| Crystal | Symmetry | Functional | Volume [Å3/atom] | measured |
|---|---|---|---|---|
| LiInSiTeSe3 | P1, #1 | r²SCAN+rVV10 | 28 | - |
| Mn2Ta5S10 | C2221 | r²SCAN+rVV10 | 18 | - |
| Hf2Pt6B | Fm-3m, #225 | r2SCAN | 16 | - |
| Cd2Cr3IrS8 | P4332 | r2SCAN | 19 | - |
| Li2SiTeSe2 | Cmc2_1, #36 | r²SCAN+rVV10 | 25 | - |
| Ag11MnGeAs3Se16 | Cm, #8 | r²SCAN+rVV10 | 25 | - |
| PbY2WO7 | Cmcm | r2SCAN | 14 | - |
| Ba11As4Se5 | Cc | r2SCAN | 36 | - |
| LiZn2PCl2 | I-4m2 | HSE06 | 22 | - |
| orthorhombic SmMnO3 | - | r²SCAN+U | 12 | volume 11.66 Å³/atom (296 K, diffraction) |
| CoO2 | I4_1/amd, #141 | r²SCAN+U | 10 | CoO2 (Cm): volume 10.12 Å³/atom (diffraction) |
| NiSnP2S6 | R3 | r²SCAN+rVV10 | 21 | - |